crystal & space group & system & functional & remark & result & experimental value \\
\hline
VCo3Al2 & P4/mmm & +1.2% uniaxial strain along [001] & PET-OMat-S (machine-learned potential) & without LO-TO splitting & highest-frequency Γ mode without LO–TO splitting 356 cm-1 & - \\
K4CuP2S8 & P-1 & - & EV93 & - & net magnetization 0.07 μ_B/atom & - \\
Mn2CoSn & F-43m & -1% biaxial strain in the (111) plane & MS-PBEl & doubtful: the run may have ended in a false, metastable or unconverged electronic or spin state & spin polarization near the Fermi level -45.64 %; maximum atom-resolved spin moment 3.690 μB & - \\
ordered Mg0.5Hg0.5O & R-3m & - & PBEsol & - & bulk elastic modulus 103 GPa & - \\
LaYO3 & R-3 & - & r2SCAN & - & lowest optical phonon frequency at Γ (imaginary shown as negative) 122.4 cm-1; mean κ_lat (T = 300 K) 5.969 W/m-K; lattice contribution to the thermal conductivity normal to the c axis at 300 K 6.287 W/m-K; lattice thermal conductivity in the c direction at 300 K 5.334 W/m-K; mean phonon thermal conductivity κph at 300 K, excluding phonon-isotope scattering 5.970 W/m-K & - \\
TiIrCo2 & P4/mmm & - & PBEsol & - & Debye temperature derived from elastic moduli 492.4 K & - \\
CdBe3Te4 & Pmm2 & - & HSE06 & - & calculated direct gap Eg,dir 2.425 eV; reciprocal of the direction-averaged inverse hole effective mass 0.350 m_e; G_VRH 32.04 GPa; polycrystalline Young's modulus (Hill) 80.24 GPa; VRH Poisson's ratio 0.252; longitudinal sound speed in the polycrystalline material 4.246 km s⁻¹ & - \\
CuIn2Cl4 & C2/m & - & r²SCAN+rVV10 & - & lowest optical phonon frequency at Γ (imaginary shown as negative) -49.62 cm-1 & - \\
inverse spinel cadmium stannate & Imma & - & r2SCAN & - & atomic volume 14.0 Å3/atom & Cd2SnO4 (Pbam): volume = 12.51 Å³/atom (diffraction) \\
K4AuICl2 & P2/m & - & r2SCAN & - & effective mass of electrons 0.58 m_e & - \\
Hf3Co & P4/mmm & - & PBEsol & - & ΔEf -0.17 eV per atom & - \\
TaPdIn & Cmcm & - & HSE06 & doubtful: it includes the strain energy of another functional's geometry & ΔEf -0.29 eV per atom & - \\
SrBi2O4 & R-3m & - & HSE06+D3(BJ) & - & calculated electronic band gap 3.16 eV & - \\
Mg6AgGa & I4/mmm & - & SevenNet-0 (machine-learned potential) & - & G_VRH 9.16 GPa; polycrystalline Young's modulus (Hill) 25.63 GPa; elastic stiffness constant C11 58.58 GPa; elastic stiffness constant C12 29.03 GPa; elastic stiffness constant C13 39.39 GPa; elastic stiffness constant C33 45.71 GPa & - \\
K3AlP2 & Ibam & +2.4% biaxial strain in the (001) plane & r²SCAN+D4 & - & atomic volume 29.6 Å3/atom & unstrained K3AlP2 (P-1): volume = 29.67 Å³/atom (diffraction) \\
Li4Sr3SnPbN6 & Cm & - & PBEsol & doubtful & reciprocal of the direction-averaged inverse hole effective mass 0.593 m_e & - \\
Co4CdInGe4 & C2/m & - & PBEsol & - & shear sound speed (polycrystalline) 2.286 km s⁻¹; Debye temperature derived from elastic moduli 311.8 K & - \\
Cd3Hg2Zn3S8 & P3m1 & - & PBEsol & - & bulk elastic modulus 65 GPa & - \\
LaRhSn3 & I4mm & - & PBEsol+DMFT & - & calculated electronic band gap 0.00 eV & - \\
BeTe & F-43m & - & RPA@r²SCAN & - & ΔEf -0.56 eV per atom & - \\
La3SeS2 & P-3m1 & on the lattice of Y3SeS2 & GAM & - & DOS within ~0.2 eV of EF 0.695 states/eV per atom & - \\
Sc2MnRu2Sn & P-3m1 & - & MACE-MPA-0 (machine-learned potential) & - & bulk elastic modulus 128 GPa & - \\
Ga2NSb & Pmc2_1 & -1.2% uniaxial strain along [100] & PBEsol & - & calculated electronic band gap 0.00 eV & - \\
In6PAs4Sb & P3m1 & - & r2SCAN & - & atomic volume 29.1 Å3/atom & - \\